First-principles data

Compound	Symmetry	Case	measured	Method	Atomic volume [A^3/atom]
GaO6Sc3	R3, #146	-	-	PBEsol	11.1
CdO4Sn2Zn	P4mm, #99	external pressure of 1.5 GPa	-	LDA	14.6
CdS	P63mc	+0.5% biaxial strain in the (10-10) plane	unstrained CdS (F-43m): volume 24.81 Å³/atom (diffraction)	PBE	26.2
N8Nb3Ti4Zr	R3m, #160	external pressure of 10 GPa	-	CHGNet 0.3.0 (machine-learned potential)	10.1
InSSeTl	P4/mmm, #123	external pressure of 2 GPa	-	PBE	24.4
CdCu3S4	Amm2, #38	-	-	PW91	20.7
GaN6Y5	P-6m2, #187	-	-	PBEsol	16.0
LuIn2Ga	P4/mmm	+1.6% uniaxial strain along [100]	-	RPBE	23.8
gamma-AlTi	P4/mmm, #123	-	-	MS2	16.0
CN3Ti4	Pmmm, #47	external pressure of 6 GPa	-	GFN1-xTB (tight binding)	9.2
Bi2Ga2InP	I-4m2, #119	-	-	LDA	28.4
N6Nb3TaV2	P3m1, #156	(0001) plane strained biaxially by -0.75%	-	PBE	10.1
AlGa2P3	I-4m2, #119	(001) plane strained biaxially by +1.5%	-	PBEsol	20.5
AlGaInP3	Imm2, #44	-	-	GFN1-xTB (tight binding)	23.1
anatase O2Ti	I41/amd, #141	-	volume 11.36 Å³/atom (diffraction)	SCAN	11.4
BiSb	P4/mmm, #123	initial space group P4/mmm	-	PBEsol	31.3
Ga2PAs	Pmn21	-	-	PET-OMat-S (machine-learned potential)	22.3
Mo7W	Im-3m, #229	-	-	PBEsol	15.4
O3V2	R-3m, #166	(0001) plane strained biaxially by -0.8%	unstrained O3V2 (R-3c): volume 9.88 Å³/atom (diffraction)	PBEsol	18.3
Ni2Pd	Immm, #71	(010) plane strained biaxially by +1%	-	MEAM (force field)	12.5
ScTe2Tl	P4/mmm, #123	-	-	PBE	28.3
Cu7InO4	C2/m, #12	-	-	MACE-MPA-0+D3(BJ) (machine-learned potential)	13.7
C2MoSiW2	Amm2, #38	-	-	LDA	11.8
AlGa3N4	Amm2, #38	uniaxially strained by +2% along [010]	-	GFN1-xTB (tight binding)	12.9